DFT results

[DFT-HSE06] ceria (CeO2) (Fm-3m), (111) surface, 15.6 Å film: VBM depth below vacuum = 7.2 eV; vs experimental value: CeO2 (Fm-3m): ionisation energy 7.55 eV (film, (111) face, photoelectron spectroscopy)
[rev-vdW-DF2] Al5As2Sb3(0 1 0) (Cm), 8.4 Å slab: VBM depth below vacuum = 5.2 eV
[HISS] BaV2F12 (P1), sheet, 1 layer: VBM depth below vacuum = 12.5 eV
[DFT-PBEsol] Al5P2Sb3(11-20) (R3m), 6.2 Å slab: VBM depth below vacuum = 5.1 eV
[HISS] hexagonal Gd2O2S (P-3m1), (10-11) surface, 11.8 Å film: VBM depth below vacuum = 2.6 eV
[r2SCAN+D3(BJ)] Janus SnSSe, nanosheet, 5 layers thick (remark: doubtful): VBM depth below vacuum = 6.7 eV
[DFT-HSE06] Ag2TeS3(0 1 0) (Cc), 5.7 Å slab: VBM depth below vacuum = 6.0 eV
[DFT-r2SCAN] barium osmium fluoride BaOsF6 (R-3m), (11-20)-oriented surface, 3.8 Å slab: VBM depth below vacuum = 5.3 eV
[DFT-r2SCAN] Cu2InGaSe2Te2(1 0 0) (C2), 14.7 Å slab: VBM depth below vacuum = 4.9 eV
[DFT-HSE06] cadmium zinc sulfide CdZnS2 (Pmn21), (1 1 0)-oriented surface, 6.8 Å slab: VBM depth below vacuum = 6.6 eV
[PBEsol+U] half-Heusler LiZnAs (F-43m), (110) surface, 16.6 Å film: VBM depth below vacuum = 4.2 eV
[DFT (LDA)] AlNbO4 (aluminum orthoniobate) (C2/c), (0 1 0)-oriented surface, 10.1 Å slab: VBM depth below vacuum = 7.3 eV